monoclinic YScO2(O2) [P2_1/m, #11] / HSE06 hybrid DFT / calculated energy band gap 5.37 eV
orthorhombic MgZnS2 [Pna2_1, #33] / G0W0 with spin-orbit coupling / calculated energy band gap 4.67 eV
monoclinic Zn2Si2SbP3 [C2, #5] / HSE06 hybrid DFT / calculated energy band gap 1.55 eV
VMnCoGa [P-43m] / r2SCAN meta-GGA / calculated energy band gap 0.00 eV
chalcopyrite CuAlS2 / DD-r²SCANH with spin-orbit coupling / calculated energy band gap 3.47 eV [experiment: band gap 3.58 eV (single crystal, A exciton series limit, low temperature, exciton reflectivity)]
monoclinic HfS2I2 [C2/m, #12] / HSE06 hybrid DFT / calculated energy band gap 2.45 eV
monoclinic Pr2Er3Se6 [C2/m, #12] / r²SCAN+rVV10 (remark: 4f levels left out) / calculated energy band gap 0.00 eV
monoclinic Na2CdGe2S6 [Cc, #9] / HSE06 hybrid DFT / calculated energy band gap 3.45 eV
dolomite-type CaSn(BO3)2 / r²SCANh / calculated energy band gap 5.76 eV
orthorhombic Zn2GaO2N [Cmc2_1, #36] / HSE06 hybrid DFT / calculated energy band gap 2.64 eV
orthorhombic MgCd2S3 [Cmc2_1, #36] / TASK / calculated energy band gap 3.67 eV
GeSe2 [P-3m1] / optB86b-vdW / calculated energy band gap 0.00 eV [experiment: GeSe2 (amorphous): optical gap 2.2 eV (optical absorption)]
Mg2GeSiN4 [Pc] / HSE06 hybrid DFT / calculated energy band gap 4.88 eV
A15 V3Ir [Pm-3n, #223] / r2SCAN meta-GGA / calculated energy band gap 0.00 eV [experiment: band gap 0 eV (A15, a metal, no gap)]
tetragonal Ca6Al7O16F [I-42d, #122] / HSE06 hybrid DFT / calculated energy band gap 5.45 eV
trigonal LuTiSbO6 [P312, #149] / r2SCAN meta-GGA / calculated energy band gap 3.31 eV
pseudowollastonite-type BaGeO3 / HSE06 hybrid DFT / calculated energy band gap 5.42 eV
tetragonal RbNaTa2O6 [P4/mmm, #123] / G0W0 with spin-orbit coupling / calculated energy band gap 3.79 eV
cubic Rb2PdF6 [Fm-3m, #225] / HSE06 hybrid DFT / calculated energy band gap 4.58 eV
trigonal NiAsO3 [P-31m, #162] / r²SCAN+U / calculated energy band gap 2.41 eV
monoclinic Ca2Pd3O8 [C2/m, #12] / DD-r²SCANH with spin-orbit coupling / calculated energy band gap 2.94 eV
orthorhombic SrLaCuS3 [Pnma, #62] / HSE06 hybrid DFT / calculated energy band gap 2.03 eV [experiment: SrLaCuS3 (alloy, Pnma): band gap 1.86 eV (diffuse reflectance)]
CaSO3 [Pnma] / HSE06 hybrid DFT / calculated energy band gap 5.96 eV
tetragonal Ce7ZrO16 [P4/mmm, #123] / HSE06 hybrid DFT / calculated energy band gap 3.43 eV
rhombohedral LaGaO3 [R-3c] / r²SCANh / calculated energy band gap 5.44 eV [experiment: LaGaO3 (Pnma): band gap 4.4 eV]
rhombohedral Cr3MoO6 [R3, #146] / r²SCAN+U / calculated energy band gap 2.32 eV
tetragonal Mg4MnTe4Se [I-4, #82] / HSE06 hybrid DFT / calculated energy band gap 3.20 eV
MgCd2ZnTe4 [I-4] / HSE06 with spin-orbit coupling / calculated energy band gap 1.77 eV
tetragonal CuGa2AsSe2 [I-4m2, #119] / HSE06 hybrid DFT / calculated energy band gap 0.93 eV
Bi3Te4 [R-3m] / vdW-DF-cx / calculated energy band gap 0.00 eV
triclinic Bi4Nb2O11 [P-1, #2] / G0W0 with spin-orbit coupling / calculated energy band gap 3.72 eV
tetragonal CuInGeS4 [I-4, #82] / HSE06 hybrid DFT / calculated energy band gap 2.41 eV